Computed values

AlNiSc (space group Imma) was studied in DFT (r2SCAN), where its volume equals 15.3 Å³/atom.
Within r²SCAN+rVV10, AcYSeS2 (space group Cmc2_1) is found to have a volume of 26.5 Å³/atom.
ScLaSbF (space group I4/mmm) was studied in r²SCAN+rVV10, where its volume equals 22.5 Å³/atom.
PdGeF8 (space group C2/c) was studied in DFT (PBE), where its volume equals 13.7 Å³/atom.
Cu4Fr5O9 (space group Immm) was studied in DFT (r2SCAN), where its volume equals 23.8 Å³/atom.
CuYCs2Sb2 (space group P-4m2) was studied in DFT (r2SCAN), where its volume equals 36.7 Å³/atom.
CrGaCl3 (space group Cc) was studied in r²SCAN+U, where its volume equals 24.2 Å³/atom.
rhombohedral YOF was studied in DFT (r2SCAN), where its volume equals 13.1 Å³/atom. Experiment gives it a volume of 13.10 Å³/atom (diffraction).
Sn2Ti5S12 (space group P2/m) (without spin polarization) was studied in r²SCAN+rVV10, where its volume equals 21.4 Å³/atom.
FeMn2Si (space group F-43m) was studied in DFT (PBE), where its volume equals 10.9 Å³/atom.
BiYTe3 (space group R-3m) was studied in r²SCAN+rVV10, where its volume equals 35.0 Å³/atom.
MnSr3AsF5 (space group P4/nmm) was studied in r²SCAN+U, where its volume equals 17.7 Å³/atom.
YTh2Mg3 (space group P-3m1) was studied in DFT (r2SCAN), where its volume equals 28.1 Å³/atom.
Tl6SeI4 (space group P4/mnc) was studied in r²SCAN+rVV10, where its volume equals 36.7 Å³/atom. Experiment gives it a volume of 37.04 Å³/atom (diffraction).
Within DFT (r2SCAN), Sr4PS2Cl (space group Cmmm) is found to have a volume of 28.7 Å³/atom.
Within DFT (r2SCAN), NpV2PoO8 (space group Imm2) is found to have a volume of 14.1 Å³/atom.
Within DFT (r2SCAN), KCr5Te4Se4 (space group C2/m) is found to have a volume of 24.4 Å³/atom.
Rb2Te2 (space group P4/mbm) was studied in r²SCAN+rVV10, where its volume equals 38.8 Å³/atom.
TaTl3S4 (space group P-43n) (without spin polarization) was studied in DFT (r2SCAN), where its volume equals 33.1 Å³/atom. Experimentally, TaTl3S4 (I-43m) has a volume of 28.20 Å³/atom (diffraction).
Within r²SCAN+rVV10, CsRbZrI6 (space group P-4n2) is found to have a volume of 42.8 Å³/atom.
Rb2Mg2O3 (space group I213) was studied in hybrid DFT (HSE06), where its volume equals 22.3 Å³/atom.
NiLuO3 perovskite (space group P2_1/c) was studied in r²SCAN+U, where its volume equals 10.3 Å³/atom. As measured, it has a volume of 10.31 Å³/atom (diffraction).
Within DFT (r2SCAN), OsAgCa3O6 (space group R-3c) is found to have a volume of 12.9 Å³/atom.
Ni3Co3BP2 (space group P-62m) was studied in DFT (r2SCAN), where its volume equals 9.9 Å³/atom.
Within DFT (r2SCAN), Pt5Mg3O12 (space group Pmmm) (without spin polarization) is found to have a volume of 11.2 Å³/atom.
Within LAK, MgSr2P2 (space group Cmc2_1) is found to have a volume of 27.2 Å³/atom.
BiK4Br (space group I4_1/amd) was studied in r²SCAN+rVV10, where its volume equals 45.1 Å³/atom.
SrS2O7 (space group C2/c) was studied in DFT (PBE), where its volume equals 17.4 Å³/atom.
Within PBE0, Mg3(BO3)2 (space group Pnnm) is found to have a volume of 9.3 Å³/atom. Experiment gives it a volume of 9.29 Å³/atom (diffraction).
Within DFT (r2SCAN), U5ZrC3 (space group P3m1) is found to have a volume of 15.5 Å³/atom.
Fe2OCl4 (space group C2/m) was studied in r²SCAN+U, where its volume equals 25.2 Å³/atom.
Pd3Sr2O4Cl2 (space group I4/mmm) was studied in DFT (r2SCAN), where its volume equals 19.0 Å³/atom.